Computed values

Crystal	Symmetry	Theory	Result	lab value
Cu2(AsO4)Cl	P21/m	r²SCAN	shear modulus 30.6 GPa; Young modulus 80.2 GPa; lateral contraction ratio ν 0.31; crystal density 4.46 g/cm³; bulk modulus of elasticity 62.6 GPa; universal elastic anisotropy index 1.7	-
K2Pu2SnS6	C2/m	r²SCAN+rVV10	E_above_hull 58 meV/atom; cohesive energy (E_coh) 4.37 eV atom⁻¹; crystal density 4.74 g/cm³; ΔE_f with SOC -1.517 eV atom⁻¹	-
C15H9I2N	P-1	r²SCAN+rVV10	average net Bader charge per C atom 0.03 e; average net Bader charge per H atom 0.06 e; average net Bader charge per N atom -1.31 e; average net Bader charge per I atom 0.15 e	-
Hf3V2Ga3	P63/mcm	r²SCAN	average volume per atom 17 Å^3/atom	-
ScRh6Ir	P4/mmm	r²SCAN	average Bader volume per Sc atom 9.2 Å3; average Bader volume per Rh atom 15.0 Å3; average Bader volume per Ir atom 15.4 Å3	-
Mg14ZnSb	Amm2	r²SCAN	color coordinate L* 94; colour parameter a* 0.00; CIELAB b* 0.00; metric chroma C*_ab 0.00	-
SrRh2Sn	P63/mmc	r²SCAN	hyperbolic window width 0.00 eV; average interband ε₂ between 800 and 2500 nm 36	-
HfNbNi2Si4	P4mm	r²SCAN	plasma frequency 2.69 eV; √⟨v_F²⟩ 3.59 ×10⁵ m/s; electrical resistivity times electron MFP 26.3 ×10⁻¹⁶ Ω m²; minimum plasma frequency 2.24 eV; ħω_p (max) 2.88 eV; product of resistivity and electron mean free path along the most favourable axis 23.1 ×10⁻¹⁶ Ω m²	-
Ga2Se5	C2/m	r²SCAN+rVV10	hole effective mass along the b axis 0.50 mₑ; effective hole mass along a direction tilted 3° from the normal to the a–b plane 0.61 mₑ; hole band mass in a direction inclined at 3° to [100] 2.9 mₑ	-
scheelite-type SrMoO4	-	r²SCAN	pressure coefficient of the band gap dE_g/dP -4.9 meV/GPa; calculated change in band gap per unit volumetric strain 0.36 eV; calculated derivative of the smallest direct gap with respect to ln V 0.36 eV; bulk modulus of elasticity 72.8 GPa	bulk modulus = 73 GPa (from elastic constants compiled in Landolt-Börnstein)
Li4Pt3Si	R32	r²SCAN	R(450 nm) 48 %; R(550 nm) 50 %; R(633 nm) 50 %; R(650 nm) 50 %	-
Mg8AgZn2	C2/m	r²SCAN	incompressibility 48 GPa	-